First-principles data

At the DFT-r2SCAN level, Zn8S3Se3Te2 [P3m1] shows a computed largest energy gap near the Fermi level of 0.818 eV and a computed energy separation between the highest filled and lowest empty states of 0.818 eV.

At the DFT-HSE06 level, Ge at the Ga position in CrGaSe3 [P-1] (substituted fraction x = 1/6) (remark: doubtful: the moment doesn't fit the electron count, so bands are partly filled on this k-mesh) shows a computed largest energy gap near the Fermi level of 0.368 eV, a computed energy separation between the highest filled and lowest empty states of 0.000 eV, a total spin magnetic moment of the cell of 18 μB and a largest local spin magnetic moment μ_spin of 3.175 μB.

At the DFT-HSE06 level, F substituting for O (site 2 of 3) in BiAlB2O6 [C2] (1 in 24) shows a computed largest energy gap near the Fermi level of 3.228 eV, a computed energy separation between the highest filled and lowest empty states of 1.860 eV, a total spin magnetic moment of the cell of 1 μB and a largest local spin magnetic moment μ_spin of 0.167 μB.

At the rev-vdW-DF2 level, Be at the Sb position (next to 3 Se and 3 Te) in Sb2Se2Te [R3m] (Be doping level: 12.5%) shows a computed largest energy gap near the Fermi level of 0.208 eV and a computed energy separation between the highest filled and lowest empty states of 0.000 eV.

According to DFT-PBEsol, H at the O position in rhombohedral BaTiO3 [R3m] (substituted fraction x = 1/21) has a computed largest energy gap near the Fermi level of 1.961 eV and a computed energy separation between the highest filled and lowest empty states of 0.000 eV. As measured, undoped BaTiO3 (tetragonal, P4mm) has a band gap of 3.26 eV (298 K).

At the DSH level, Ag2SO3 [P21/c] shows a computed largest energy gap near the Fermi level of 4.611 eV and a computed energy separation between the highest filled and lowest empty states of 4.611 eV. When it is measured, the optical gap is 3.31 eV (powder, UV-vis diffuse reflectance).

According to DFT-HSE06, ScHf2NbO8 [I-4] has a computed largest energy gap near the Fermi level of 4.782 eV and a computed energy separation between the highest filled and lowest empty states of 4.782 eV.

At the r²SCAN+D3(BJ)-ATM level, KNaPtTe2 [Cmc21] shows a computed largest energy gap near the Fermi level of 1.174 eV and a computed energy separation between the highest filled and lowest empty states of 1.174 eV.

According to DFT (LDA), macedonite (PbTiO3) has a computed largest energy gap near the Fermi level of 1.861 eV and a computed energy separation between the highest filled and lowest empty states of 1.861 eV.

According to DD-PBE0, NaPSe3 [P-1] has a computed largest energy gap near the Fermi level of 1.781 eV and a computed energy separation between the highest filled and lowest empty states of 1.781 eV.

According to DFT-r2SCAN, a neutral vacant Ag site in Ag2SnSiTe4 [Fmm2] (32 atoms per supercell) has a computed largest energy gap near the Fermi level of 0.466 eV and a computed energy separation between the highest filled and lowest empty states of 0.000 eV.

According to TASK, a neutral vacant N site (next to 1 Al, 2 Ga and 1 In) in InGa5Al2N8 [P-4m2] (32 atoms per supercell) has a computed largest energy gap near the Fermi level of 2.968 eV and a computed energy separation between the highest filled and lowest empty states of 0.000 eV.

According to DFT-HSE06, Mg3Cd2Zn3O8 [P3m1] has a computed largest energy gap near the Fermi level of 2.166 eV and a computed energy separation between the highest filled and lowest empty states of 2.166 eV.

At the HISS level, Ba substituting for Rb in RbTlS [R3m] (1 in 12) shows a computed largest energy gap near the Fermi level of 1.554 eV, a computed energy separation between the highest filled and lowest empty states of 0.596 eV, a total spin magnetic moment of the cell of 1 μB and a largest local spin magnetic moment μ_spin of 0.072 μB.

According to DFT-HSE06, Ga at the C position in NaHCN2 [Pbcm] (substituted fraction x = 1/8) has a computed largest energy gap near the Fermi level of 2.349 eV, a computed energy separation between the highest filled and lowest empty states of 2.349 eV, a total spin magnetic moment of the cell of 1 μB and a largest local spin magnetic moment μ_spin of 0.618 μB.

At the DD-PBE0 level, Na2ZnGeO4 [Pc] shows a computed largest energy gap near the Fermi level of 6.284 eV and a computed energy separation between the highest filled and lowest empty states of 6.284 eV.

At the DFT-HSE06 level, Be at the Mg position in RbNaMg2Bi2 [P4mm] (substituted fraction x = 1/8) shows a computed largest energy gap near the Fermi level of 0.624 eV and a computed energy separation between the highest filled and lowest empty states of 0.624 eV.

At the DFT-HSE06 level, a neutral In vacancy (site 1 of 3) in In5GaN6 [R3] (24-atom cell) shows a computed largest energy gap near the Fermi level of 0.518 eV, a computed energy separation between the highest filled and lowest empty states of 0.518 eV, a total spin magnetic moment of the cell of 3 μB and a largest local spin magnetic moment μ_spin of 0.603 μB.

According to WC, Na2AcYSe4 [P2/m] has a computed largest energy gap near the Fermi level of 1.984 eV and a computed energy separation between the highest filled and lowest empty states of 1.984 eV.

At the M05 level, vanadium at the U position in Cs2US4 [I4/mmm] (substituted fraction x = 1/5) (remark: doubtful) shows a computed largest energy gap near the Fermi level of 1.437 eV and a computed energy separation between the highest filled and lowest empty states of 1.437 eV.

At the DFT-HSE06 level, In4Ga3N7 [Cm] shows a computed largest energy gap near the Fermi level of 1.042 eV and a computed energy separation between the highest filled and lowest empty states of 1.042 eV.

According to r²SCAN+rVV10, Cl at the S position (next to 5 Pb and 1 Sn) in Pb4SnS5 [C2/m] (substituted fraction x = 1/15) has a computed largest energy gap near the Fermi level of 0.449 eV and a computed energy separation between the highest filled and lowest empty states of 0.000 eV. In experiments on undoped Pb0.8Sn0.2S (alloy, Pnma), the band gap is 1.22 eV (295 K, diffuse reflectance).

At the SCAN level, Mo at the Al position in Rh2O3(II)-type Al2O3 (Mo doping level: 12.5%) shows a computed largest energy gap near the Fermi level of 2.455 eV and a computed energy separation between the highest filled and lowest empty states of 2.455 eV. In experiments on undoped Al2O3 (phase not stated), the band gap is 8.8 eV (direct).

According to r²SCAN+D3(BJ)-ATM, Be2Ge2PAs3 [C2] has a computed largest energy gap near the Fermi level of 0.930 eV and a computed energy separation between the highest filled and lowest empty states of 0.930 eV.

According to optB88-vdW, Pb5Sn2Se2Te5 [Cm] has a computed largest energy gap near the Fermi level of 0.428 eV and a computed energy separation between the highest filled and lowest empty states of 0.428 eV.

At the LC-ωPBE level, Bi at the Sb position in LaAuSb [P63/mmc] (substituted fraction x = 1/12) (remark: doubtful) shows a computed largest energy gap near the Fermi level of 2.694 eV and a computed energy separation between the highest filled and lowest empty states of 2.694 eV.

According to DFT-HSE06, Co at the Li position in ilmenite-type LiNbO3 [R-3] (Co doping level: 25%) (remark: doubtful) has a computed largest energy gap near the Fermi level of 1.459 eV. Experimentally, undoped LiNbO3 (R3c) has a band gap of 4.0 eV (approximate value).

According to GW (G₀W₀@r²SCAN), Pb at the Na position (site 2 of 2) in Na3LiI4 [Cmmm] (substituted fraction x = 1/12) has a computed largest energy gap near the Fermi level of 2.996 eV and a computed energy separation between the highest filled and lowest empty states of 2.130 eV.

According to DFT-HSE06, neutral Hg on the Na site in Na2HgBr4 [Cmmm] (28 atoms per supercell) has a computed largest energy gap near the Fermi level of 1.729 eV, a computed energy separation between the highest filled and lowest empty states of 0.696 eV, a total spin magnetic moment of the cell of 1 μB and a largest local spin magnetic moment μ_spin of 0.471 μB.

According to DFT-HSE06, Cl at the S position (site 2 of 5) in MgCd4S5 [Cm] (substituted fraction x = 1/15) has a computed largest energy gap near the Fermi level of 1.957 eV and a computed energy separation between the highest filled and lowest empty states of 0.000 eV.

At the MS1 level, Ga at the In position (site 1 of 2) in CuZn3InS5 [P1] (substituted fraction x = 1/4) shows a computed largest energy gap near the Fermi level of 1.335 eV and a computed energy separation between the highest filled and lowest empty states of 1.335 eV.

According to DFT-PBEsol, a neutral vacant Rb site (7-fold site) in RbMnO2 [P-1] (24 atoms per supercell) (remark: not the ground state) has a computed largest energy gap near the Fermi level of 0.326 eV and a computed energy separation between the highest filled and lowest empty states of 0.326 eV.